DFT results

At the r²SCAN+rVV10 level, hexagonal zirconium diiodide (ZrI$_{2}$) [P6$_{3}$/mmc, no. 194] shows a formation energy of -1.02 eV per atom. When ZrI2 (phase not stated) is measured, the formation enthalpy is -259 kJ/mol (298 K).

At the DFT-r2SCAN level, demicheleite-(I) (BiSI) [Pnma] shows a formation energy of -0.49 eV per atom. When it is measured, the formation enthalpy is -116.3 kJ/mol (powder, 298 K, decomposition pressure measurements).

At the DFT-r2SCAN level, orthorhombic CsRb$_{2}$Ta$_{3}$O$_{12}$B$_{2}$ [Amm2, no. 38] shows a formation energy of -2.83 eV per atom.

At the r²SCAN+rVV10 level, tetragonal Pt$_{2}$Ru [P4/nmm, no. 129] shows a formation energy of -0.02 eV per atom.

At the DFT-r2SCAN level, hexagonal strontium disilicide (SrSi$_{2}$) [P6/mmm, no. 191] shows a formation energy of -0.36 eV per atom. Experiment gives SrSi2 (I41/amd) a formation enthalpy of -120.9 kJ/mol (298 K, Knudsen effusion mass spectrometry and weight loss).

According to r²SCAN+U, rhombohedral AlFeO$_{3}$ [R3c, no. 161] has a formation energy of -2.52 eV per atom.

At the DFT-HSE06 level, SbB3O6 [P213] shows a formation energy of -2.19 eV per atom.

According to DFT-r2SCAN, tetragonal GaZn$_{2}$Mo [P4/mmm, no. 123] has a formation energy of -0.05 eV per atom.

According to DFT-r2SCAN, Sc3As2S [P63/mmc] has a formation energy of -1.76 eV per atom.

According to DFT-r2SCAN, monoclinic Nb$_{2}$Ti$_{6}$La$_{5}$Li$_{3}$O$_{26}$ [P2, no. 3] has a formation energy of -3.35 eV per atom.

According to DFT-r2SCAN, tetragonal WNb$_{4}$Si$_{3}$ [I4/mcm, no. 140] has a formation energy of -0.63 eV per atom.

At the r²SCAN+rVV10 level, orthorhombic ZnCu$_{2}$Li$_{6}$Ge$_{3}$ [Imm2, no. 44] shows a formation energy of -0.34 eV per atom.